{"formula": "LaWN3", "sg": "Pna21", "case": "temperature: 300", "xc": "Boltzmann equation in PET-MAD, on a structure that the potential relaxed and DFT didn't", "orientationally averaged κph at T = 300 K from the BTE with MLIP force constants [W/mK]": 3.68, "κph at 300 K along the most thermally conductive direction, from the BTE using a machine learning potential (MLP) [W/mK]": 4.24, "MLIP-BTE phonon thermal conductivity at 300 K, minimised over all directions [W/mK]": 2.58, "ratio of maximum to minimum directional lattice thermal conductivity at 300 K from the Boltzmann transport equation with a machine learning interatomic potential": 1.64, "average isotopically pure lattice thermal conductivity at 300 K (BTE, machine-learning potential) [W/mK]": 3.69, "average phonon broadening relative to mode frequency at 300 K from the BTE with a machine-learning force field [%]": 2.9}
{"formula": "Ba3Ti2GeO9", "sg": "C2", "xc": "DFT-r2SCAN", "enthalpy of formation [eV per atom]": -3.06}
{"formula": "RbPd2Se3", "sg": "R-3m", "xc": "r²SCAN+rVV10", "static dielectric constant κ": 12.5}
{"formula": "AlReO4", "sg": "C2/m", "xc": "DFT-HSE06", "theoretical smallest valence-to-conduction band separation at the same k-point [eV]": 1.07}
{"formula": "NiMoN2", "sg": "R3m", "xc": "DFT-r2SCAN", "V/N [Å3/atom]": 9.4}
{"formula": "K2TiBr6", "sg": "Fm-3m", "xc": "DFT-HSE06", "theoretical bandgap [eV]": 2.54}
{"formula": "Ag5AlO2", "sg": "P-3m1", "xc": "linear response in PBEsol", "electron-phonon coupling constant": 0.12}
{"formula": "BaBe2P2", "sg": "I4/mmm", "case": "temperature: 600, doping: 20", "xc": "DFT-r2SCAN", "theoretical CBM − VBM energy difference with spin-orbit interaction (negative for overlap) [eV]": 0.42}
{"formula": "CsNa2NbS4", "sg": "I-42m", "xc": "r²SCAN+rVV10", "net spin moment [μB per atom]": 0.00}
{"formula": "KSrP", "sg": "P4/nmm", "xc": "DFT-HSE06", "theoretical smallest valence-to-conduction band separation at the same k-point [eV]": 1.91}
{"formula": "LuCo2B2", "sg": "I4/mmm", "xc": "phonons alone in r²SCAN, at 300 K", "r2SCAN electron mean free path at 300 K [nm]": 10.5}
{"formula": "KAsF6", "sg": "R3m", "xc": "r²SCAN+rVV10", "static dielectric constant κ": 3.7}
{"formula": "YGe2", "sg": "P6/mmm", "xc": "DFT-PBE", "theoretical density [g/cm^3]": 5.90, "ΔE vs. competing phases [meV per atom]": 145, "cohesive energy [eV per atom]": 4.39, "total DOS at the Fermi energy [per eV per atom]": 0.48}
{"formula": "MgPtPb", "sg": "F-43m", "xc": "r²SCAN+rVV10", "net spin moment [μB per atom]": 0.00}
{"formula": "HfTe3", "sg": "Pmmn", "xc": "rev-vdW-DF2", "theoretical density [g/cm^3]": 7.99, "ΔE vs. competing phases [meV per atom]": -5, "total DOS at the Fermi energy [per eV per atom]": 0.32}
{"formula": "Rb2PdC2", "sg": "P-31m", "lab value": "Rb2PdC2 (P-3m1): volume 26.30 Å³/atom (diffraction)", "xc": "r²SCAN+rVV10", "V/N [Å3/atom]": 25.9}